First-principles data

compound  symmetry  system  theory  remark  result  experimental value
tetragonal Ni3Nb2Mg  P4/mmm  constrained to the MgNb2Ir3 lattice  r²SCAN  -  average nearest-neighbor distance 2.714 angstrom; average distance from the Ni site to its 12 nearest neighbors 2.820 angstrom  -
orthorhombic Mn2Ca3O5  Immm  -  rVV10  -  net spin moment 0.64 μB per atom  -
hexagonal GaInSc4C2  P-6m2  -  HSE  -  E_f -0.69 eV atom⁻¹  -
triclinic magnesium pyrovanadate  -  uniaxial strain ε = -0.8% along [100]  r²SCAN  -  calculated minimum direct band gap 3.153 eV  -
hexagonal Cu6AgGe  P-6m2  -  MACE-MPA-0 (machine-learned potential)  without LO-TO splitting  ω_max(Γ) 215 cm⁻¹  -
hexagonal PtBa  P63/mmc  -  MACE-MPA-0 (machine-learned potential)  -  average volume per atom 31.9 Å³ per atom  volume 30.01 Å³/atom (293 K, diffraction)
monoclinic Cd2CaRb2O4  C2/m  -  r²SCAN  doubtful  hole effective mass m_h* harmonically averaged over directions 1.904 m_0  -
tetragonal NiPtIr2  I-4m2  ε_biax = +0.75% in the (001) plane  PET-OMat-S (machine-learned potential)  -  energy relative to the unstrained structure 1.927 meV/atom; mean in-plane stress σ_∥ (positive = tensile) 2.914 GPa  -
Sr3Sn2O7  Cmmm  -  HSE  -  calculated electronic band gap 3.61 eV  -
trigonal WTaSiC3  P3m1  -  LAK  doubtful: it includes the strain energy of another functional's geometry  E_f 0.18 eV atom⁻¹  -
Ba5Ta4O15  P-3m1  -1.6% uniaxial strain along [1-100]  r²SCAN  -  min. optical phonon freq. at Γ (imag. as negative) 64.88 cm⁻¹  -
tetragonal Co2LaGe2  I4/mmm  -  r²SCAN  -  min. optical phonon freq. at Γ (imag. as negative) 128.5 cm⁻¹  -
trigonal TaTi2S5Se  P3m1  at 1.5 gigapascals  rVV10  -  calculated electronic band gap 0.00 eV  -
cubic InRuBa2O6  Fm-3m  under biaxial strain of +1.5% in the (111) plane, other dimensions fixed  r²SCAN  not the ground state  min. optical phonon freq. at Γ (imag. as negative) 59.75 cm⁻¹  -
rhombohedral ordered Hf0.25Zr0.75I2  R3m  -  rVV10  -  min. optical phonon freq. at Γ (imag. as negative) 62.72 cm⁻¹  -
rhombohedral InAl3Zn2O8  R-3m  -  r²SCAN  -  average volume per atom 10.2 Å³ per atom  -